DFT results

compound; space group; system; functional; remark; result; measured
tetragonal SrLaGe4; #119; -; HISS; -; density of electronic states g(E) within roughly 0.2 eV on either side of the Fermi level 0.281 states/eV per atom; -
GdCuO2; P63/mmc; -; MACE-MPA-0 (machine-learned potential); -; "elastic tensor component C44 17.55 GPa; isotropic Poisson ratio (VRH) 0.365"; -
Zr4TaAl; Amm2; -; hybrid DFT (HSE06); doubtful: the cell and its end members may not have kept one structure; mixing energy relative to Ta5Al and Zr5Al in the Cmmm structure 54.57 meV atom⁻¹; -
CsNaS; P42/mmc; -; PET-OMAD-S (machine-learned potential); without LO-TO splitting; highest phonon wavenumber at q = 0 (without LO–TO splitting) 209 cm-1; -
PtTe2; P-3m1; -; HSE06+D3(BJ); doubtful; Fermi-surface average of vF 6.013 10⁵ m/s; -
alpha-magnesium chloride; #166; +1.8% [1-100]/[11-20] shear strain; optPBE-vdW; -; "E_strain 0.602 meV atom⁻¹; shear stress 0.474 GPa"; -
rhombohedral CuAlSn2O6; #146; under an applied pressure of 16 GPa; DFT (r2SCAN); -; ΔV/V0 -7.365 %; -
Ta2SiGe3; C2; -; MACE-MPA-0 (machine-learned potential); -; V/N 15.8 A^3/atom; -
rhombohedral FrKF2; #166; -; revPBE0+SOC; -; calculated electronic band gap 7.65 eV; -
kesterite CZTSe; -; +1.5% [110]/[001] shear strain; hybrid DFT (HSE06); -; "calculated smallest direct gap 0.887 eV; E_strain 0.626 meV atom⁻¹; shear stress 0.561 GPa"; unstrained Cu2ZnSnSe4 (I-4): band gap 1.0 eV
monoclinic La3Y2LuSb3As3; #8; -; DFT (PBEsol); -; formation enthalpy -1.35 eV per atom; -
monoclinic CaOF; #12; -; DFT (r2SCAN); without LO-TO splitting; highest phonon wavenumber at q = 0 (without LO–TO splitting) 897 cm-1; -
cubic cadmium fluoride; -; under uniaxial strain of -1.5% in the [111] direction; DFT (PBEsol); -; "E_strain 0.668 meV atom⁻¹; uniaxial stress σ (positive in tension) -0.917 GPa"; -
3C-silver; -; under uniaxial strain of +1% in the [110] direction; MEAM (force field); -; "E_strain 0.455 meV atom⁻¹; uniaxial stress σ (positive in tension) 0.839 GPa"; -
Co2NiIn3; P4/mmm; -; HISS; -; magnetization M 0.63 Bohr magnetons per atom; -
rhombohedral LiAgTaNbO6; #146; -; DFT (PBEsol); -; formation enthalpy -2.30 eV per atom; -
rhombohedral GaGeSb; #166; -; MACE-MPA-0 (machine-learned potential); -; V/N 28.0 A^3/atom; -
WTa2S5Te; P3m1; -; r²SCAN+rVV10; -; density of electronic states g(E) within roughly 0.2 eV on either side of the Fermi level 0.691 states/eV per atom; -
rhombohedral Ca3Al2Te6; #146; under biaxial strain of -1% in the (0001) plane; PBEsol+D3; -; "E_strain 1.446 meV atom⁻¹; average in-plane normal stress (+ tensile, − compressive) -0.575 GPa"; -
tetragonal MgCd3Te4; #115; lattice fixed to that of MgZn3Te4; HSEsol; -; calculated smallest direct gap 2.288 eV; -
cubic BaLu2S4; #227; -; MS0; -; V/N 28.5 A^3/atom; BaLu2S4 (Pnma): volume 24.44 Å³/atom (293 K, diffraction)
WVC2; Pmm2; -; r²SCAN+SOC; -; "density of electronic states g(E) within roughly 0.2 eV on either side of the Fermi level 0.708 states/eV per atom; Fermi-surface average of vF 2.964 10⁵ m/s"; -
rhombohedral FrKI2; #166; -; r²SCAN+rVV10; -; reciprocal of the direction-averaged inverse hole effective mass 1.212 m_0; -
rhombohedral CoZnSn2O6; #146; -; DFT (r2SCAN); -; magnetization M 0.30 Bohr magnetons per atom; -